DFT results

fcc Ti was studied in AM05, where its bulk elastic modulus equals 118 GPa. When Ti (hcp, P63/mmc) is measured, the bulk modulus is 107 GPa (polycrystal).

Within MACE-MPA-0 (machine-learned potential), ordered Ga₀.₅Al₀.₅P₀.₇₅As₀.₂₅ (R3m, rhombohedral) is found to have a bulk elastic modulus of 86 GPa.

Within SevenNet-l3i5 (machine-learned potential), Al6PAs5 (P3m1) is found to have a bulk elastic modulus of 68 GPa.

Within LDA, cubic CsSnBr3 (Pm-3m) is found to have a bulk elastic modulus of 25 GPa.

Within MACE-MPA-0+D3(BJ) (machine-learned potential), ordered AlTe₀.₅Se₀.₂₅S₀.₂₅ (P3m1, trigonal) is found to have a bulk elastic modulus of 28 GPa.

TiSiO4 (P2) was studied in MACE-MPA-0 (machine-learned potential), where its bulk elastic modulus equals 20 GPa.

ZrNbB₄ (P6/mmm, hexagonal) (at the lattice parameters of TiNbB₄) was studied in r²SCAN, where its bulk elastic modulus equals 382 GPa.

ordered Ba₂Mo₀.₅W₀.₅CrO₆ (I4/mmm, tetragonal) was studied in MACE-MPA-0 (machine-learned potential) (remark: not the ground state), where its bulk elastic modulus equals 135 GPa.

Within PET-OMAD-S (machine-learned potential), CsMgBi (P4/nmm, tetragonal) is found to have a bulk elastic modulus of 16 GPa.

Within MEAM (force field), AlN (F-43m, cubic) is found to have a bulk elastic modulus of 239 GPa. Experimentally, AlN (P63mc) has a bulk modulus of 200 GPa.

Al₃As₂Sb (I-4m2, tetragonal) was studied in PET-OMAD-S (machine-learned potential), where its bulk elastic modulus equals 60 GPa.

3C-GaP was studied in GFN1-xTB (tight binding), where its bulk elastic modulus equals 68 GPa. In the lab, GaP (F-43m) shows a bulk modulus of 87.4 GPa (zincblende, EXAFS).

Within SevenNet-0 (machine-learned potential), ZrSiC₂ (Cm, monoclinic) is found to have a bulk elastic modulus of 172 GPa.

Hf₂TaNb₂C₅ (C2/m, monoclinic) was studied in PET-OMat-S (machine-learned potential), where its bulk elastic modulus equals 269 GPa.

Within PET-OMat-S (machine-learned potential), NaVOH₃ (P-1, triclinic) (remark: not the ground state) is found to have a bulk elastic modulus of 42 GPa.

Co₂FeAl (Cmmm, orthorhombic) (Cmmm-type order, 67% pairs of dissimilar atoms) was studied in PET-OMat-S (machine-learned potential), where its bulk elastic modulus equals 184 GPa.

Within MACE-MPA-0 (machine-learned potential), YAlO3 (Cc) is found to have a bulk elastic modulus of 70 GPa. As measured, YAlO3 (GdFeO3-type perovskite, Pnma) has a bulk modulus of 192 GPa (isothermal, from high-pressure compression).

Within GGA-PBEsol, Y2ScInN4 (P2/m) is found to have a bulk elastic modulus of 180 GPa.

ordered W₀.₅Mo₀.₅S₂ (P-6m2, hexagonal) was studied in GFN1-xTB (tight binding) (remark: doubtful: it relaxed to a cell whose proportions differ from the given one's by over 8%), where its bulk elastic modulus equals 59 GPa.

Within GGA-PBE, antiperovskite Sc3AlC (Pm-3m) (on the lattice of Sc3GaC) is found to have a bulk elastic modulus of 109 GPa.

Within PET-OMat-S (machine-learned potential), cubic perovskite CsCaCl₃ (Pm-3m, cubic) is found to have a bulk elastic modulus of 24 GPa. In the lab, CsCaCl3 (Pm-3m) shows a bulk modulus of 25.3 GPa (cubic perovskite, 290 K, high-pressure neutron powder diffraction).

RuIrCo₂ (P4/mmm, tetragonal) was studied in PET-OMat-S (machine-learned potential), where its bulk elastic modulus equals 224 GPa.

AlNbO4 (I-4m2) was studied in GGA-PBEsol, where its bulk elastic modulus equals 185 GPa.

Within GGA-PBE, WSiC₂ (P3m1, trigonal) is found to have a bulk elastic modulus of 224 GPa.

ordered InSe₀.₅S₀.₅ (P-6m2, hexagonal) was studied in SevenNet-0+D3(BJ) (machine-learned potential), where its bulk elastic modulus equals 36 GPa.

Within SevenNet-0 (machine-learned potential), Sr2HfNbO6 (P4/mmm) is found to have a bulk elastic modulus of 161 GPa.

AlB2-type BaGa2 (P6/mmm) was studied in PET-OMat-S (machine-learned potential), where its bulk elastic modulus equals 33 GPa.

Within GGA-PBEsol, CuSe (Fm-3m, cubic) is found to have a bulk elastic modulus of 106 GPa.

Within GFN1-xTB (tight binding), α-Sn (Fd-3m) is found to have a bulk elastic modulus of 59 GPa. When it is measured, the bulk modulus is 43 GPa (diamond cubic (alpha)).

Within rVV10, SnCuO₂ (P4mm, tetragonal) is found to have a bulk elastic modulus of 40 GPa.

Within GGA-PBE, ordered Rb₀.₅K₀.₅CdF₃ (Fm-3m, cubic) is found to have a bulk elastic modulus of 55 GPa.

Within SevenNet-l3i5+D3(BJ) (machine-learned potential), ordered Mg₀.₅Cd₀.₅S (I-42d, tetragonal) is found to have a bulk elastic modulus of 58 GPa.